TaWMo2 (space group Cmm2), (010) surface, 9.1 Å film / EAM (force field) / γ_surf: 2.22 J/m2
As₄P₃I₃ (space group Cm, #8), freestanding sheet, 4-layer stack / PET-OMat-S+D3(BJ) (machine-learned potential) / cleavage energy: 0.40 J/m2
β-FeP₄ (space group C2/c, #15) / SevenNet-0 (machine-learned potential) / V/N: 14.7 Å³/atom [experimental value: volume = 14.55 Å³/atom (diffraction)]
MnPdGe (space group P6̄2m, #189), (101̄0) slab, 10.2 Å thick / PBEsol / γ_surf: 1.61 J/m2
LiHS (space group Pmc21) / r²SCAN / unit cell dimension a: 6.087 Å / cell length b: 3.919 Å / unit-cell edge length c: 7.839 Å [experimental value: a = 6.149, b = 3.938, c = 7.834 Å (diffraction, on the paper's own axes)]
PbICl, freestanding sheet / r²SCAN (remark: doubtful) / electron affinity (EA): 3.82 eV
ordered CuAl₀.₅Ga₀.₅Se₂ (space group I4̄, #82), tellurium-on-selenium substitution, 1 of 16 replaced / PBE / ΔE_sub: 0.64 eV
HfTiN (space group Pmn21), neutral N interstitial, 24-atom cell / r²SCAN / density of states N(E) averaged over approximately EF ± 0.4 eV: 0.452 states/eV per atom